Calculated properties

| crystal | space group | case | theory | remark | result | experiment |
|---|---|---|---|---|---|---|
| VNb5C6 (vanadium niobium carbide) | R32 | at 3 GPa | r2SCAN meta-GGA | - | calculated band gap 0.0 eV | - |
| Cu4CoNiSn2 intermetallic | Amm2 | +2.4% uniaxial strain along [001] | DFT (PBE) | - | longest center-to-vertex distance in the Cu coordination polyhedron 2.947 Å; mean lateral strain ε_lat -0.745 % | - |
| ErCrSb3 (erbium chromium antimonide) | Pbcm | - | DFT (PBE) | 4f levels left out | calculated gap between occupied and unoccupied bands at the sampled k-points (may overestimate the band gap, reported as 0 below 0.1 eV) 0.00 eV | - |
| BaTaO3 (barium tantalum oxide) | Pm-3m | - | r2SCAN meta-GGA | - | polycrystalline P-wave velocity 6.107 km s⁻¹; aggregate shear-wave velocity VS 3.376 km s⁻¹; θD from the mean sound velocity 467.6 K | - |
| PbSc4Te7 | P-3m1 | - | DFT-LDA | - | electron effective mass m* 0.79 m₀ | - |
| BVC2 | R3m | - | r2SCAN meta-GGA | - | density of electronic states g(E) within roughly 0.2 eV on either side of the Fermi level 0.079 states/eV per atom | - |
| Ge2MoCrTe6 | - | nanosheet | rVV10 | - | ionization potential (IP) 5.1 eV | - |
| MgZnO2 (magnesium zinc oxide) | P-4m2 | -1.5% biaxial strain in the (001) plane | DFT (PBE) | - | calculated band gap 1.9 eV | Mg0.5Zn0.5O (alloy): band gap = 4.5 eV (film, metastable solid solution) |
| SbAgSn2Bi2 | P-6m2 | - | DFT (PBE) | - | atomic volume 28 Å³/atom | - |
| LaGaSc2O6 | R3 | -3.6% biaxial strain in the (10-10) plane | DFT (PBE) | - | hole effective mass mh* harmonically averaged over directions 1.737 m₀; average in-plane stress (tensile positive) -9.303 GPa | - |
| Al3As2P | P3m1 | - | DFT (PBE) | - | elastic modulus C13 35.90 GPa; elastic modulus C33 144.8 GPa; elastic modulus C44 37.20 GPa; Poisson's ratio (Hill) 0.256; empirical Vickers hardness estimate 6.359 GPa; polycrystalline P-wave velocity 6.327 km s⁻¹ | - |
| SnSi5C6 | P3m1 | at 1.5 GPa | PW91 | - | calculated smallest direct gap 2.382 eV | - |
| anti-Ruddlesden-Popper Ca4Sb2O | I4/mmm | - | PBE+D3(BJ) | - | atomic volume 25 Å³/atom | volume = 25.53 Å³/atom (diffraction) |
| HfPtS4 (hafnium platinum sulfide) | P2/m | +0.75% biaxial strain in the (100) plane | LAK | - | calculated band gap 1.0 eV | - |
| Mg2LaTaO6 (magnesium lanthanum tantalum oxide) | R-3 | +2% biaxial strain in the (0001) plane, other dimensions held | HSE06@PBE | - | calculated band gap 5.9 eV | - |
| MgZn2O3 | Cmc21 | -1.6% uniaxial strain along [010] | DFT (PBE) | - | atomic volume 12 Å³/atom | - |
| spinel nickel cobalt sulphide | - | - | DFT (PBEsol) | - | atomic volume 14 Å³/atom | - |
| Ge3Si | P3m1 | -1.5% uniaxial strain along [0001] | DFT (PBE) | - | atomic volume 23 Å³/atom | - |
| ZrNbRu2Si2 | Pm | -1% uniaxial strain along [100] | DFT (PBE) | - | longest center-to-vertex distance in the Nb coordination polyhedron 3.416 Å; mean lateral strain ε_lat 0.359 % | - |
| wurtzite lithium chloride | - | +4.5% shear strain between [0001] and [11-20] | GW (G0W0 from PBE) | - | calculated band gap 8.9 eV | unstrained LiCl (NaCl structure, Fm-3m): band gap = 9.4 eV |
| Ce2ZrO6 (cerium zirconium oxide) | P-3m1 | - | DFT-LDA | - | E_f -3.8 eV atom⁻¹ | - |
| lithium metaniobate | C2/m | - | DFT-LDA | - | E_f -2.9 eV atom⁻¹ | LiNbO3 (hexagonal, R3c): formation enthalpy = -1365.2 kJ/mol (298 K) |
| Be2KBO3F2 | R32 | +1.6% uniaxial strain along [11-20] | DFT (PBEsol) | - | electron effective mass m* 0.58 m₀ | - |
| tantalum monoarsenide | I41md | +1.5% biaxial strain in the (110) plane | DFT (PBEsol) | without LO-TO splitting | maximum zone-center phonon frequency (no LO-TO splitting) 249 1/cm | unstrained TaAs (non-centrosymmetric body-centred tetragonal, I41md): highest zone-centre phonon = 260.9 cm⁻¹ (single crystal, 300 K, polarized Raman scattering) |